1. In4AlAs5 in Cm, -1.5% biaxial strain in the (100) plane: HSE06 computed smallest direct gap 0.901 eV, energy relative to the unstrained cell 4.713 meV/atom, mean in-plane stress, positive in tension -1.860 GPa
2. ZrP2O6H2 in P-3m1, +1.6% biaxial strain in the (0001) plane, other dimensions held: HSE06+D3 computed smallest direct gap 5.930 eV, energy relative to the unstrained cell 4.198 meV/atom, mean in-plane stress, positive in tension 3.638 GPa
3. Pb₄Se₃Te₃Zn₂ in C2/m, No. 12: r²SCAN computed smallest direct gap 1.041 eV
4. Pb2SeTe in P3m1: HSE06 computed smallest direct gap 1.482 eV, elastic constant C11 41.32 GPa, elastic constant C12 45.16 GPa, elastic constant C13 10.05 GPa, elastic constant C33 51.41 GPa, elastic constant C44 9.21 GPa [measured: PbSe0.5Te0.5 (alloy, Fm-3m): band gap = 0.3 eV (300 K, optical gap)]
5. Al₅In₂P₇ in R3m, No. 160: HSE06 computed smallest direct gap 2.754 eV
6. CdPb₄S₅ in I4/mmm, No. 139: HSE06 computed smallest direct gap 1.344 eV
7. Ge₂O₈SiSn in Pmmm, No. 47, uniaxially strained by +2% along [001], zero transverse strain: r²SCAN computed smallest direct gap 2.124 eV
8. lead oxalate in C2/c, No. 15, (010) in-plane biaxial strain of +0.8%: HSE06 computed smallest direct gap 4.312 eV
9. C4H4O2 in P21, +2% biaxial strain in the (001) plane: rVV10 computed smallest direct gap 3.395 eV
10. BaO₆PbTi₂ in Cm, No. 8: HSEsol computed smallest direct gap 3.734 eV
11. copper gallium oxide in Pna2₁, No. 33, uniaxially strained by -0.8% along [001]: CAM-B3LYP computed smallest direct gap 4.459 eV, median energy of the optical transitions 11.80 eV [measured: CuGaO2 (Pna21): optical gap = 1.47 eV (at an unstated temperature, by diffuse reflectance, on a powder)]
12. AgAs₂In₃S₂ in P4̄m2, No. 115: HSE06 computed smallest direct gap 0.741 eV
13. CsRbNa2Cd2O4 in C2, -2.4% biaxial strain in the (001) plane: PBEsol computed smallest direct gap 1.346 eV
14. rhombohedral Ba₂BiO₆Ta, [11̄00]–[0001] shear strain: +2.4%: HSE12 computed smallest direct gap 3.952 eV [measured: Ba2BiO6Ta (R-3): band gap = 3.2 eV (film, 40 nm, optical absorption)]
15. MgO₆Zn₅ in C222, No. 21, (010) in-plane biaxial strain of +0.8%: HSE06+D3(BJ) computed smallest direct gap 2.759 eV
16. HgCd3Zn4Te8 in R3m, +2.4% shear strain between [0001] and [1-100]: HSE06 computed smallest direct gap 1.345 eV, energy relative to the unstrained cell 0.989 meV/atom, shear stress 0.407 GPa